{"formula": "MgMo2Si2", "sg": "P4/mbm", "xc": "optB88-vdW", "heat of formation [eV atom⁻¹]": -0.17}
{"formula": "Ag8Pt", "sg": "I4/mmm", "xc": "WC", "mean atomic volume [Å³/atom]": 16.6}
{"formula": "AsIn3P2", "sg": "P-3m1", "case": "+1% strain along the [0001] axis, no transverse cell relaxation", "xc": "DFT-HSE06", "electronic DOS in a window of about ±0.2 eV centered on the Fermi energy [states/eV per atom]": 0.362}
{"formula": "InKS3", "sg": "Cmc21", "xc": "DFT-r2SCAN", "remark": "doubtful", "average ε∞": 6.820, "long-wavelength index of refraction (isotropic average)": 2.611}
{"formula": "F2Lu2OSe", "sg": "R-3m", "case": "+2% (11-20) biaxial strain, out-of-plane dimension fixed", "xc": "DFT-r2SCAN", "remark": "doubtful: two programs disagree under PBEsol", "E(ε) − E(0) [meV atom⁻¹]": 9.714}
{"formula": "LiZnGe", "sg": "F-43m", "xc": "DFT-PBEsol", "lowest ω_opt(Γ) (< 0 if imaginary) [cm^-1]": 108.8}
{"formula": "orthorhombic-II HfO2", "case": "-2.4% (001) biaxial strain", "measured": "unstrained HfO2 (phase not stated): smallest direct gap = 5.9 eV", "xc": "GW (G0W0 from r2SCAN)", "calculated minimum vertical band gap [eV]": 4.829}
{"formula": "chalcopyrite CdGeAs2", "sg": "I-42d", "xc": "DFT (LDA)", "mean atomic volume [Å³/atom]": 24.5}
{"formula": "CePd2Sb2Zr", "sg": "C2/m", "case": "uniaxially strained by +1.5% along [11-20]", "xc": "DFT-PBEsol", "net spin moment [Bohr magnetons per atom]": 0.00}
{"formula": "Mo3Ta2V", "sg": "P4/mmm", "xc": "DFT (LDA)", "electronic DOS in a window of about ±0.2 eV centered on the Fermi energy [states/eV per atom]": 0.698}
{"formula": "Cd3S2Te4Zn3", "sg": "Cm", "case": "+1.5% (001) biaxial strain, out-of-plane dimension fixed", "xc": "DFT-HSE06", "remark": "without LO-TO splitting", "highest Γ-point phonon frequency [cm^-1]": 264}
{"formula": "MgAg3B", "sg": "P63/mmc", "xc": "optB86b-vdW", "heat of formation [eV atom⁻¹]": 0.24}
{"formula": "SrTa2S4O2", "sg": "C2", "xc": "DFT-r2SCAN", "heat of formation [eV atom⁻¹]": -2.03}
{"formula": "Hf2S", "sg": "P63/mmc", "measured": "a = 3.37, c = 11.79 Å (X-ray diffraction), density = 11 g/cm³ (x-ray)", "xc": "DFT-r2SCAN", "length of lattice vector a [Å]": 3.375, "c-axis lattice parameter [Å]": 11.71, "ρ_calc [g/cm^3]": 11.18, "mean distance to the closest neighbouring atom [Å]": 2.621}
{"formula": "CFe2", "sg": "I4/mcm", "xc": "SOGGA", "electronic DOS in a window of about ±0.2 eV centered on the Fermi energy [states/eV per atom]": 0.902, "electron spin polarization in an energy window around EF [%]": -28.55, "maximum spin magnetic moment on a single atom [Bohr magnetons]": 1.620}
{"formula": "Mn2CoAl", "sg": "F-43m", "case": "+1.5% shear strain between [110] and [001]", "xc": "DFT-PBEsol", "remark": "doubtful", "calculated energy gap [eV]": 0.00}